Simulation summary

r2SCAN+D3(BJ) run on HfTaS2Se2 in C2/m, (100) biaxial strain, ε = -2.25% finished: volume = 21.4 Å³/atom
GGA-PBEsol run on Ba4CuAgSb2O8 in I4/mmm finished: volume = 18.2 Å³/atom
SevenNet-0 (machine-learned potential) run on Ag3POSe3 in Cm finished: volume = 23.9 Å³/atom
SevenNet-l3i5 (machine-learned potential) run on Sr2ZrTaO6 in Fm-3m finished: volume = 14.1 Å³/atom
rVV10 run on C2H5N11O2 in P-1 finished: volume = 10.3 Å³/atom [observed: volume 10.44 Å³/atom (153 K, diffraction)]
vdW-DF2 run on Si (silicon) in C2/m finished: volume = 23.1 Å³/atom [observed: Si (Fd-3m): volume 20.02 Å³/atom (298 K, diffraction)]
r²SCAN run on Si5CSn4 in R3m, -0.5% biaxial strain in the (11-20) plane finished: volume = 23.3 Å³/atom
PET-OMat-S (machine-learned potential) run on calcite-type InBO3 in R-3c, -2% uniaxial strain along [1-100] finished: volume = 10.8 Å³/atom [observed: unstrained InBO3 (R-3c): volume 10.36 Å³/atom (296 K, diffraction)]
GGA-PBEsol run on Ti5Cr3 in P4/mmm finished: volume = 14.3 Å³/atom
r²SCAN run on RbKS5 in Cm finished: volume = 31.1 Å³/atom
GGA-PBEsol run on MnFe3Al2 in Cmmm, at 6 GPa finished: volume = 10.9 Å³/atom
PET-OMat-S (machine-learned potential) run on MgZn5Se2Te4 in P3m1 finished: volume = 28.3 Å³/atom
GGA-PBEsol run on Li2Ge2Te3 in C2/m finished: volume = 28.0 Å³/atom
r²SCAN run on Pb3Be2S5 in C2/m finished: volume = 22.6 Å³/atom
PET-OMAD-S (machine-learned potential) run on Re2GaC in P63/mmc finished: volume = 12.3 Å³/atom
MACE-MPA-0 (machine-learned potential) run on Rb3TcO4 in I-42m, uniaxial strain ∥ [100]: +1% finished: volume = 22.3 Å³/atom
SOGGA11 run on Cd3MgS2Se2 in Cmmm, +0.5% uniaxial strain along [010] finished: volume = 21.2 Å³/atom
r²SCAN run on Cs2SnBrCl3I2 in Fmm2 finished: volume = 37.7 Å³/atom
r²SCAN run on CuSO4 (copper(II) sulfate) in C2/c finished: volume = 12.7 Å³/atom [observed: CuSO4 (Pnma): volume 11.36 Å³/atom (diffraction)]
LDA run on PbSn2Mg2Te5 in I4mm, uniaxial strain ∥ [110]: +2% finished: volume = 29.9 Å³/atom
r2SCAN+SOC run on C4H24F12N12Zr2 in P-1 (remark: doubtful: the cell may not be fully relaxed) finished: volume = 10.4 Å³/atom
r2SCAN+D4+SOC run on LiSb3O4Br2 in Amm2, (100) biaxial strain, ε = -1% finished: volume = 17.0 Å³/atom
LDA run on rock salt indium monotelluride, uniaxial strain ∥ [110]: -2% finished: volume = 27.9 Å³/atom [observed: unstrained InTe (Fm-3m): volume 29.22 Å³/atom (diffraction)]
MACE-MPA-0 (machine-learned potential) run on Al3S4 in P-43m finished: volume = 20.8 Å³/atom
WC run on full-Heusler ZrRh2Sn finished: volume = 16.9 Å³/atom
rev-vdW-DF2 run on Mg2Ga2S5 in P-3m1, (0001) biaxial strain, ε = -1% finished: volume = 19.9 Å³/atom
mBEEF run on LaTlSeTe in P-6m2 finished: volume = 35.8 Å³/atom
r²SCAN run on Pd5Ni4 in Immm finished: volume = 13.3 Å³/atom
GGA-PBEsol run on Ru2Ge in P-62m finished: volume = 14.1 Å³/atom
HSE run on Y2FeMoCSi2 in Cm finished: volume = 16.3 Å³/atom
vdW-DF2 run on Fe7Co in I4/mmm finished: volume = 12.2 Å³/atom
PBEsol+D3 run on TeBiCl in P3m1 (remark: doubtful: it relaxed to a cell whose proportions differ from the given one's by over 8%) finished: volume = 30.4 Å³/atom